Calculated properties

## trigonal BInNP (space group P3m1)
rev-vdW-DF2 results
volume per atom: 13.8 Å³ per atom

## rutile O2Ti (space group P4_2/mnm), under biaxial strain of -2% in the (001) plane
GGA-PBEsol results
volume per atom: 10.1 Å³ per atom
expt.: unstrained O2Ti (P42/mnm): volume 10.41 Å³/atom (diffraction)

## 1T-Se2Ti, under biaxial strain of -2.4% in the (0001) plane
PBE+D3(BJ) results
volume per atom: 19.8 Å³ per atom
expt.: unstrained Se2Ti (P-3m1): volume 21.80 Å³/atom (diffraction)

## tetragonal Al6MoTi (space group P4/mmm)
PET-OMAD-S (machine-learned potential) results
volume per atom: 15.1 Å³ per atom

## triclinic Pb5SiSn6 (space group P1)
PW91 results
volume per atom: 38.5 Å³ per atom

## orthorhombic CdHgSe3Zn (space group Imm2)
PET-OMat-S (machine-learned potential) results
volume per atom: 28.0 Å³ per atom

## orthorhombic ordered TiSi0.5Ge0.5 (space group Pmmm), under biaxial strain of +0.5% in the (001) plane
r²SCAN results
volume per atom: 15.3 Å³ per atom

## orthorhombic K6SiTe (space group Pmmm)
PET-MAD-S 1.6 (machine-learned potential) results
volume per atom: 56.2 Å³ per atom

## tetragonal PSbSr (space group P4/nmm)
GGA-PBEsol results
volume per atom: 28.1 Å³ per atom

## PtS2 (space group P-3m1)
GFN1-xTB (tight binding) results
volume per atom: 16.2 Å³ per atom
expt.: volume 18.26 Å³/atom (diffraction)

## monoclinic ordered W0.75Mo0.25Si2 (space group C2/m)
GGA-PBE results
volume per atom: 13.6 Å³ per atom

## monoclinic HfO8Ti2Zr (space group Pm), under biaxial strain of -1% in the (001) plane
MACE-MPA-0+D3(BJ) (machine-learned potential) results
volume per atom: 11.6 Å³ per atom

## cubic GePb (space group F-43m), +1.6% axial strain in the [111] direction
GGA-PBEsol results
volume per atom: 31.7 Å³ per atom

## orthorhombic O7Sc3Ta (space group C222_1), under biaxial strain of -2% in the (001) plane
MACE-MPA-0 (machine-learned potential) results
volume per atom: 11.7 Å³ per atom

## SrAl2Si2 (space group P-3m1), +2% uniaxial strain along [0001]
r²SCAN results
volume per atom: 23.0 Å³ per atom

## orthorhombic KLaO6Ru2 (space group Amm2), under biaxial strain of +1.2% in the (001) plane
GGA-PBEsol results
volume per atom: 12.1 Å³ per atom

## CuGaSiO4 (space group Cc), +1% biaxial strain in the (001) plane
SevenNet-l3i5 (machine-learned potential) results
remark: doubtful: it relaxed to a cell whose proportions differ from the given one's by over 8%
volume per atom: 11.8 Å³ per atom

## tetragonal Ge (space group I4/mmm)
GFN1-xTB (tight binding) results
volume per atom: 25.5 Å³ per atom
expt.: Ge (Fd-3m): volume 22.64 Å³/atom (298 K, diffraction)

## NaCl-type HRb, under biaxial strain of -2% in the (001) plane
GGA-PBEsol results
volume per atom: 24.9 Å³ per atom
expt.: unstrained HRb (Fm-3m): volume 27.35 Å³/atom (298 K, diffraction)

## tetragonal Si2Ta (space group I4/mmm)
r2SCAN+rVV10 results
volume per atom: 14.5 Å³ per atom
expt.: Si2Ta (P6422): volume 14.47 Å³/atom (diffraction)

## InGa2P2As (space group Imm2)
GFN1-xTB (tight binding) results
volume per atom: 23.7 Å³ per atom

## rhombohedral BiFeO3 (space group R3c), under biaxial strain of -1% in the (0001) plane
PET-OMat-S (machine-learned potential) results
remark: not the ground state
volume per atom: 12.8 Å³ per atom
expt.: unstrained BiFeO3 (R3c): volume 12.46 Å³/atom (298 K, diffraction)

## rhombohedral Ge2N4Sn (space group R3m)
WC results
volume per atom: 11.4 Å³ per atom

## hexagonal BNi4Y (space group P6/mmm), -1.5% axial strain in the [11-20] direction
GGA-PBEsol results
volume per atom: 11.9 Å³ per atom